Simulation summary

| Formula | Symmetry | Case | Theory | Volume [Å³ per atom] | observed |
|---|---|---|---|---|---|
| kesterite-type CZTSe | - | - | r2SCAN | 23.1 | Cu2ZnSnSe4 (I-42m): volume 22.93 Å³/atom (diffraction) |
| tetragonal ordered Ga0.25Al0.75As | I-42m | - | LDA | 22.3 | - |
| tetragonal Al1 Nb1 O6 Pb2 | I4/m | - | PBEsol | 12.0 | - |
| Cu2CdSnTeS3 | Cm | - | HISS | 23.3 | - |
| orthorhombic Bi1 O8 Sb1 Sc2 | Cmmm | - | r2SCAN | 12.4 | - |
| trigonal ordered HgSi0.25Ge0.75Te | P3m1 | (0001) biaxial strain, ε = -1.5% | PBEsol | 25.0 | - |
| rhombohedral Bi2 Ca1 O6 Ti1 | R3 | - | r2SCAN | 14.1 | - |
| orthorhombic Lu3 O7 Ta1 | C2221 | - | r2SCAN | 12.8 | - |